Calculated properties

Q: What does LDA give for Fe substituting for Cu (site 1 of 6) in Co2NiCu3 in P3m1 (16.7% Fe)?
A: The D(E) averaged from about 0.4 eV below to about 0.4 eV above E_F is 1.046 states/eV per atom and the largest single-site spin moment (m_max) is 2.056 Bohr magnetons.

Q: What does OFR2 give for Cu₄O₃ in I4₁/amd?
A: The D(E) averaged from about 0.4 eV below to about 0.4 eV above E_F is 0.349 states/eV per atom, the spin polarisation near the Fermi level is 10.15 % and the largest single-site spin moment (m_max) is 0.408 Bohr magnetons.
When it is measured, the ordered moment is 0.46 μB (for Cu, on Cu²⁺, the only magnetic site, by neutron diffraction, on a natural single crystal).

Q: What does PBEsol give for ordered CdSiP₁.₅As₀.₅ in C2?
A: The formation energy is -0.17 eV per atom.

Task: estimate the SevenNet-l3i5 (machine-learned potential) result for MgTa₄Rh₅ in P4/mmm.
Answer: lowest q = 0 optical phonon frequency ν_opt (minus sign if imaginary) 28.48 cm-1

Task: estimate the BEEF-vdW result for Cd at the Ir position in tetragonal VIr (1-in-16 replacement) (remark: doubtful: it includes the strain energy of another functional's geometry).
Answer: substitution energy 1.93 eV

Q: What does HSE06 give for FeIr₃ in P4/mmm?
A: The D(E) averaged from about 0.4 eV below to about 0.4 eV above E_F is 0.687 states/eV per atom and the largest single-site spin moment (m_max) is 3.584 Bohr magnetons.

Q: What does HSE12s give for the (101̄0) LaRu₂NiGa₄ surface in R3̄m (3.6-Å-thick slab) (remark: doubtful: it includes the strain energy of another functional's geometry)?
A: The surface energy γ is 1.49 J/m².

Q: What does PBEsol give for the (112̄0) ZrPdSn surface in P6₃/mmc (9.3-Å-thick slab)?
A: The D(E) averaged from about 0.2 eV below to about 0.2 eV above E_F is 0.710 states/eV per atom.

Task: estimate the HSE06 result for Si substituting for As in Zr6FeAs2 in P31m (1 in 6).
Answer: D(E) averaged from about 0.4 eV below to about 0.4 eV above E_F 0.688 states/eV per atom

Q: What does HSE06 give for the (010) surface of Ba2Au6AgZn in C2/m (6.9 Å film)?
A: The theoretical E_gap is 0.00 eV.

Q: What does WC give for a neutral Al-on-As antisite (next to 4 Al) in GaAl5P4As2 in P3m1 (36-atom cell, from the pure elements) (remark: doubtful: it includes the strain energy of another functional's geometry)?
A: The energy of formation is 3.63 eV.

Task: estimate the HSE06 result for the (311) W surface in Pm3̄n (3.6-Å-thick slab).
Answer: E_vac − E_F 4.68 eV
Experiment gives W (Im-3m) a work function of 4.55 eV ((311) face, 300 K, thermionic electron beam method).

Task: estimate the PBEsol result for a neutral Y vacancy in LaYCu₂ in P4/mmm (32-atom simulation cell, with respect to the elemental phases).
Answer: energy of formation 2.09 eV

Q: What does r²SCAN give for Hf substituting for Ti (site 4 of 5) in Ti5VC2N4 in Cm (1 in 15)?
A: The D(E) averaged from about 0.4 eV below to about 0.4 eV above E_F is 0.364 states/eV per atom.

Task: estimate the PBEsol result for Y₃Al₂N₅ in Immm.
Answer: maximum zone-centre vibrational frequency of the computational cell 688.5 cm-1

Task: estimate the GAM result for TiNbCo₅Al in P4/mmm.
Answer: D(E) averaged from about 0.4 eV below to about 0.4 eV above E_F 0.630 states/eV per atom, spin polarisation near the Fermi level -40.05 % and largest single-site spin moment (m_max) 1.005 Bohr magnetons

Task: estimate the r²SCAN+D3(BJ) result for ordered TlOCl₀.₅Br₀.₅ in Pmm2.
Answer: mean atomic volume 22.1 Å³ per atom

Q: What does HSE06 give for LiCu₄Zn₄ in I4/mmm?
A: The theoretical E_gap is 0.00 eV.

Q: What does PBEsol give for Zr₄Ag in I4/m?
A: The D(E) averaged from about 0.2 eV below to about 0.2 eV above E_F is 1.079 states/eV per atom.

Task: estimate the HISS result for the (112̄0) LuBiO₃ surface in R3c (8.8-Å-thick slab).
Answer: theoretical smallest direct gap 4.165 eV

Q: What does SCAN give for neutral antisite In on the As sublattice in InGa₂N₂As in P3m1 (24-atom simulation cell, with respect to the elemental phases) (remark: doubtful: it includes the strain energy of another functional's geometry)?
A: The energy of formation is 1.35 eV.

Q: What does HSE06 give for Ge at the Si position in ilmenite-type ZnSiO₃ (25% Ge doping)?
A: The unit-cell edge length a is 4.801 Å, the unit-cell edge length c is 13.83 Å, the mean distance between the dopant and its 6 nearest neighbours is 1.875 Å and the per-atom volume change ΔV/V_0 is 2.567 %.

Task: estimate the r²SCAN+rVV10 result for the (110) WO₂ surface in Fm3̄m (6.9-Å-thick slab).
Answer: D(E) averaged from about 0.2 eV below to about 0.2 eV above E_F 0.648 states/eV per atom

Task: estimate the SOGGA result for ordered ZrAgSi₀.₇₅Ge₁.₂₅ in I4mm (remark: doubtful: it includes the strain energy of another functional's geometry).
Answer: formation energy -0.50 eV per atom